MgRhAgGa in F-43m
functional: DFT-PBEsol
remark: without LO-TO splitting
highest Γ-point phonon frequency: 284 cm⁻¹

TiNbMoAl in P4mm, tetragonal, [001], [110] shear strain component = +5.4%
functional: DFT-HSE06
remark: without LO-TO splitting
highest Γ-point phonon frequency: 331 cm⁻¹

LiAgGa₂S₄ in I4̄, tetragonal
functional: DFT-r2SCAN
remark: without LO-TO splitting
highest Γ-point phonon frequency: 362 cm⁻¹

SnPb₂CGe₂ in I4̄m2, tetragonal, [001], [110] shear strain component = +5.4%
functional: DFT-r2SCAN
remark: without LO-TO splitting
highest Γ-point phonon frequency: 416 cm⁻¹

BiTeF in P6₃mc, hexagonal, under biaxial strain of -1% in the (0001) plane
functional: DFT-HSE06
remark: without LO-TO splitting
highest Γ-point phonon frequency: 224 cm⁻¹

nine-layer rhombohedral BaRuO₃, [11̄00], [112̄0] shear strain component = +5.4%
functional: PET-OMat-S (machine-learned potential)
remark: without LO-TO splitting
highest Γ-point phonon frequency: 616 cm⁻¹
measured: unstrained BaRuO3 (9-layer polytype, R-3m): highest zone-centre phonon 625 cm⁻¹ (single crystal, 300 K, Raman scattering)

Na₂SiSeO₆ in R3, rhombohedral, under biaxial strain of +1.5% in the (112̄0) plane
functional: DFT-PBEsol
remark: without LO-TO splitting
highest Γ-point phonon frequency: 749 cm⁻¹

ordered Ti₄FeZn₀.₅Cd₀.₅ in I4/mmm, tetragonal, under uniaxial strain of +0.75% in the [001] direction
functional: DFT-r2SCAN
remark: without LO-TO splitting
highest Γ-point phonon frequency: 342 cm⁻¹

Sc₂Se₃ in Immm, orthorhombic, under uniaxial strain of +1% in the [010] direction
functional: DFT-PBEsol
remark: without LO-TO splitting
highest Γ-point phonon frequency: 279 cm⁻¹

Sb₂B₃P₄As in R3m, rhombohedral, constrained to the Al₂B₃P₄As lattice
functional: DFT-PBEsol
remark: without LO-TO splitting
highest Γ-point phonon frequency: 849 cm⁻¹

ZrSnTe₄ in P2/m, monoclinic
functional: rev-vdW-DF2
remark: without LO-TO splitting
highest Γ-point phonon frequency: 189 cm⁻¹

W₃TaSi₈ in P4/mmm, tetragonal
functional: DFT-PBEsol
remark: without LO-TO splitting
highest Γ-point phonon frequency: 443 cm⁻¹

RbLiWO₄ in I4̄, tetragonal
functional: DFT (LDA)
remark: without LO-TO splitting
highest Γ-point phonon frequency: 963 cm⁻¹

R-Nb₂O₅, [010], [001] shear strain component = +5.4%
functional: DFT-PBEsol
remark: without LO-TO splitting
highest Γ-point phonon frequency: 813 cm⁻¹
measured: unstrained Nb2O5 (N, C2/m): highest zone-centre phonon 995 cm⁻¹ (298 K)

Nb₄CN₃ in Cmm2, orthorhombic
functional: DFT-PBEsol
remark: without LO-TO splitting
highest Γ-point phonon frequency: 643 cm⁻¹

CsAlMo₂O₈ in P3̄m1, trigonal
functional: DFT-PBEsol
remark: without LO-TO splitting
highest Γ-point phonon frequency: 998 cm⁻¹

LaIrRh in Imma
functional: PET-OMat-S (machine-learned potential)
remark: without LO-TO splitting
highest Γ-point phonon frequency: 209 cm⁻¹

HfZr₂ in P6/mmm, hexagonal
functional: AM05
remark: without LO-TO splitting
highest Γ-point phonon frequency: 168 cm⁻¹

ordered Cs₀.₅Rb₀.₅CaSb in P4mm, tetragonal, constrained to the CsRbCa₂Bi₂ lattice
functional: DFT-r2SCAN
remark: without LO-TO splitting
highest Γ-point phonon frequency: 187 cm⁻¹

ZrCuAg₂ in I4/mmm, tetragonal
functional: SevenNet-l3i5 (machine-learned potential)
remark: without LO-TO splitting
highest Γ-point phonon frequency: 176 cm⁻¹

VFe4AlSi2 in R-3m, -2.25% biaxial strain in the (10-10) plane
functional: DFT-PBEsol
remark: without LO-TO splitting
highest Γ-point phonon frequency: 420 cm⁻¹

ZrMnCoGe in F4̄3m, cubic, under biaxial strain of -3% in the (001) plane
functional: DFT-HSE06
remark: without LO-TO splitting
highest Γ-point phonon frequency: 304 cm⁻¹

MgPtP in P6̄m2, hexagonal
functional: optB88-vdW
remark: without LO-TO splitting
highest Γ-point phonon frequency: 335 cm⁻¹

2H-VS₂
functional: DFT (LDA)
remark: doubtful; without LO-TO splitting
highest Γ-point phonon frequency: 453 cm⁻¹
measured: VS2 (P-3m1): highest zone-centre phonon 390 cm⁻¹ (powder, 5 K, far-infrared absorption in a CsI pellet)

CaPtH₄ in Immm, orthorhombic
functional: SevenNet-0 (machine-learned potential)
remark: doubtful: it relaxed to a cell whose proportions differ from the given one's by over 8%; without LO-TO splitting
highest Γ-point phonon frequency: 2065 cm⁻¹

CaC2N2Se2 in C2/c, +3.6% uniaxial strain along [010], other dimensions held
functional: PET-OMat-S (machine-learned potential)
remark: without LO-TO splitting
highest Γ-point phonon frequency: 2044 cm⁻¹

RbInO₂ in R3̄m, rhombohedral
functional: PBEsol+D3
remark: without LO-TO splitting
highest Γ-point phonon frequency: 475 cm⁻¹

LaEuPo₂ in P4/mmm, tetragonal, [001], [100] shear strain component = +2.25%
functional: DFT-r2SCAN
remark: without LO-TO splitting
highest Γ-point phonon frequency: 123 cm⁻¹

Nb₂N in R3̄m, rhombohedral, at 8 GPa
functional: PET-OMat-S (machine-learned potential)
remark: without LO-TO splitting
highest Γ-point phonon frequency: 579 cm⁻¹

ordered In₂Se₂.₅S₀.₅ in Cm, monoclinic, under uniaxial strain of -2.4% in the [010] direction
functional: PET-OMat-S+D3(BJ) (machine-learned potential)
remark: without LO-TO splitting
highest Γ-point phonon frequency: 282 cm⁻¹

Zr₂Ir₃Cd₂ in R3̄m, rhombohedral
functional: PET-OMat-S (machine-learned potential)
remark: without LO-TO splitting
highest Γ-point phonon frequency: 193 cm⁻¹

high-pressure clinoenstatite (MgSiO₃)
functional: PET-OMat-S (machine-learned potential)
remark: without LO-TO splitting
highest Γ-point phonon frequency: 1026 cm⁻¹
measured: MgSiO3 (R-3): highest zone-centre phonon 802 cm⁻¹ (powder, 293 K, Raman spectroscopy)